DFT results

| crystal | space group | case | theory | remark | result | measured |
|---|---|---|---|---|---|---|
| rubidium manganese phosphide (RbMnP) | P4/nmm | - | BEEF-vdW | doubtful: this method may have relaxed the cell to another structure than the given one | density of electronic states g(E) within roughly 0.2 eV on either side of the Fermi level 0.507 states/eV per atom; maximum site-projected spin moment 3.243 Bohr magnetons | ordered moment = 3.87 μB (powder, for Mn, 12.5 K, neutron diffraction) |
| FeRu₄In₅ intermetallic | P4/mmm | at 2.5 GPa | r2SCAN | - | density of electronic states g(E) within roughly 0.2 eV on either side of the Fermi level 0.831 states/eV per atom; spin polarization near the Fermi level -13.97 %; maximum site-projected spin moment 2.639 Bohr magnetons | - |
| YAgCuPb intermetallic | F4̄3m | - | LDA | - | density of electronic states g(E) within roughly 0.2 eV on either side of the Fermi level 0.325 states/eV per atom; average band velocity magnitude at EF 8.622 10⁵ m/s | - |
| MoW2Se3Te3 | P3m1 | - | rev-vdW-DF2 | - | density of electronic states g(E) within roughly 0.2 eV on either side of the Fermi level 0.368 states/eV per atom | - |
| Pt₂NiAl₃ intermetallic | P4/mmm | - | PBEsol | - | density of electronic states g(E) within roughly 0.2 eV on either side of the Fermi level 0.354 states/eV per atom | - |
| alpha-Ta₂C | P3̄m1 | +3.38% shear strain between [1-100] and [0001] | r2SCAN | doubtful: the k-mesh, or the interpolation on it, may be too coarse | density of electronic states g(E) within roughly 0.2 eV on either side of the Fermi level 0.227 states/eV per atom | - |
| Ti₆IrCo intermetallic | I4/mmm | - | PBEsol | - | density of electronic states g(E) within roughly 0.2 eV on either side of the Fermi level 1.211 states/eV per atom; spin polarization near the Fermi level -1.25 %; maximum site-projected spin moment 0.679 Bohr magnetons | - |
| Zr6N | P-31m | +1% uniaxial strain along [11-20], other dimensions held | PBEsol | - | density of electronic states g(E) within roughly 0.2 eV on either side of the Fermi level 0.904 states/eV per atom; E_strain 1.121 meV per atom; applied uniaxial stress (σ > 0 for tension) 1.859 GPa | - |
| WPt₄ intermetallic | I4/m | -1.2% biaxial strain in the (110) plane | LDA | - | density of electronic states g(E) within roughly 0.2 eV on either side of the Fermi level 0.830 states/eV per atom | - |
| Pt₂Au₃ intermetallic | R3̄m | at 8 GPa | rMS-RPBEl | - | density of electronic states g(E) within roughly 0.2 eV on either side of the Fermi level 0.432 states/eV per atom | - |
| TcF6 | R-3 | at 1 GPa | rVV10 | - | density of electronic states g(E) within roughly 0.2 eV on either side of the Fermi level 1.671 states/eV per atom | - |
| lanthanum palladium nickel antimonide (La₂PdNiSb₂) | P6̄m2 | - | HSE06 | - | density of electronic states g(E) within roughly 0.2 eV on either side of the Fermi level 0.412 states/eV per atom; Hill shear modulus 38.58 GPa; E_Hill 100.7 GPa; elastic constant C11 159.2 GPa; elastic constant C12 90.50 GPa; elastic constant C13 49.22 GPa | - |
| lead niobium oxide (Pb₂NbO₄) | I4/mmm | on the lattice of Ba2NbO4 | HSE06 | - | density of electronic states g(E) within roughly 0.2 eV on either side of the Fermi level 0.344 states/eV per atom | - |
| LaPdCuZn intermetallic | R3m | -1.5% biaxial strain in the (0001) plane, other dimensions held | WC | - | density of electronic states g(E) within roughly 0.2 eV on either side of the Fermi level 0.609 states/eV per atom; average band velocity magnitude at EF 4.903 10⁵ m/s | - |
| MoCoNi2Si5 | Imm2 | -2% biaxial strain in the (100) plane | r2SCAN | - | density of electronic states g(E) within roughly 0.2 eV on either side of the Fermi level 0.481 states/eV per atom; E_strain 12.42 meV per atom; mean in-plane stress σ∥ (positive = tensile) -7.494 GPa | - |
| scandium manganese germanide (ScMnGe) | P4/nmm | - | r2SCAN | - | density of electronic states g(E) within roughly 0.2 eV on either side of the Fermi level 0.491 states/eV per atom; spin polarization near the Fermi level -52.45 %; Hill shear modulus 68.28 GPa; E_Hill 164.3 GPa; maximum site-projected spin moment 3.889 Bohr magnetons; total energy with respect to the P6̄2m structure 9.49 meV per atom | - |